First-principles data

At the DFT (PBE) level, a sheet of MgMnBr4 shows an ionization energy of 5.87 eV.
At the DFT (PBE) level, Ag2InSb in I4/mmm (at 4 GPa) shows a volume of 21.3 Å³ per atom.
According to PET-MAD-S 1.6 (machine-learned potential), MoZrTi2Si4 in Pmmm has a lowest optical phonon at the zone centre (negative if imaginary) of -144.3 cm⁻¹.
According to MEAM (force field), MnCo4Ni3 in P-4m2 has a volume of 11.2 Å³ per atom.
According to DFT (PBEsol), Cd3Mg3S5Te in P3m1 has a density of 3.858 g/cm³, a mean distance to the nearest neighbour of 2.499 Å, a lattice constant a of 4.144 Å, a lattice constant c of 20.20 Å and a mean distance from the Mg site to its 4 nearest neighbours of 2.479 Å.
At the DFT (PBEsol) level, V6GeGa in Pm-3 shows a volume of 13.2 Å³ per atom.
At the DFT (PBEsol) level, In4O4SeS in P-6m2 (+0.5% biaxial strain in the (0001) plane) shows a volume of 15.2 Å³ per atom.
According to DFT (PBE), germanium dioxide in P3221 (at 9 GPa) has a lattice constant a of 4.714 Å, a lattice constant c of 5.597 Å, a density of 4.840 g/cm³, a mean distance to the nearest neighbour of 1.752 Å and a mean distance from the Ge site to its 4 nearest neighbours of 1.759 Å. In the lab, GeO2 (hexagonal, α-quartz type, P3121) at ambient pressure shows a density of 4.228 g/cm³. In the lab, GeO2 (α-quartz type, P3121) at ambient pressure shows a = 4.987, c = 5.652 Å (299 K).
At the r2SCAN meta-GGA level, monoclinic nickel tungstate (remark: not the ground state; without LO-TO splitting) shows a highest zone-center phonon of 876 cm⁻¹. In the lab, it shows a highest zone-centre phonon of 892 cm⁻¹ (monoclinic wolframite, single crystal, 300 K, polarized Raman scattering).
According to DFT (PBEsol), V2HfTa2C5 in Immm has a volume of 10.4 Å³ per atom.
According to vdW-DF-cx, Cd4Se3Te in Cm (+3.38% shear strain between [010] and [100]) (remark: doubtful: the gap is so narrow that the bands may be inverted) has a hole mass (harmonic mean over directions) of 0.103 m_e.
According to SevenNet-0 (machine-learned potential), FeCo4Ni in P3m1 (-0.5% biaxial strain in the (0001) plane) has an energy relative to the unstrained cell of 0.380 meV/atom and a mean in-plane stress, positive in tension of -1.186 GPa.